We ran DFT (PBE) on La4Pb3 (I-43d, #220) and found that its formation energy is -0.63 eV/atom. As measured, La4Pb3 (I-43d) has a formation enthalpy of -489 kJ/mol (give or take 0.022, at 300 K, by direct isoperibol calorimetry).
When KLuHgTe3 (R-3m) is calculated with hybrid DFT (HSE06), the computed least direct gap is 1.34 eV.